First-principles data

LDA run on Ba2GaTaO6 in Fm-3m (remark: doubtful: it includes the strain energy of another functional's geometry) finished: formation energy = -3.2 eV/atom
B3PW91 run on ordered Cs0.5Rb0.5I in P-3m1 finished: calculated band gap = 5.3 eV
PBEsol run on MnCo3 in P4/mmm, -2% (001) biaxial strain finished: lattice constant a = 2.725 Å, lattice constant c = 5.874 Å, density = 8.822 g/cm³, mean distance to the nearest neighbour = 2.415 Å, shortest distance from Co to its first shell of neighbours = 2.407 Å, longest distance from Co to its first shell of neighbours = 2.439 Å
PBE run on Li2NiCo3O8 in R3m, under 1.5 GPa pressure finished: change in volume = -1.099 %
r2SCAN run on AgNO3 in R3m finished: formation energy = -0.3 eV/atom; vs lab value: AgNO3 (Pbca): formation enthalpy -124.4 kJ/mol (298 K)
PBE run on ZnPbCl6 in R-3 finished: shear modulus (Hill average) = 11.90 GPa, Young's modulus (Hill average) = 29.68 GPa, elastic constant C11 = 29.88 GPa, elastic constant C12 = 6.84 GPa, elastic constant C13 = 16.04 GPa
PBEsol run on ordered CuIn0.5Al0.5O2 in P2/m finished: calculated band gap = 1.1 eV
HSE06 run on cubic perovskite BaZrO3 finished: calculated smallest direct gap = 4.957 eV; vs lab value: smallest direct gap 4.86 eV (cubic perovskite, UV-visible transmittance)
MACE-MPA-0 (machine-learned potential) run on ZrNiGe2 in Pmn21, +2% (010) biaxial strain finished: volume = 17 Å³/atom
PBE run on Cd2Sb2O7 in Fd-3m finished: calculated band gap = 0.6 eV
PBE run on In2YAlN4 in Cm (remark: without LO-TO splitting) finished: highest zone-center phonon frequency = 640 cm-1
MACE-MPA-0 (machine-learned potential) run on ordered Ba0.5Sr0.5TiO3 in Cm, +0.8% (010) biaxial strain finished: volume = 13 Å³/atom
PBE+D2 run on Sr3Fe2O5Br2 in I4/mmm finished: net magnetic moment = 0.7 μB/atom
PBEsol run on Si finished: volume = 20 Å³/atom; vs lab value: volume 20.02 Å³/atom (diffraction)
PBE run on Cd3ZnO4 in C2/m finished: volume = 13 Å³/atom
PBEsol run on ordered Zr0.5Ti0.5O2 in Pc, -1.2% (010) biaxial strain (remark: doubtful) finished: hole mass (harmonic mean over directions) = 2.387 m_e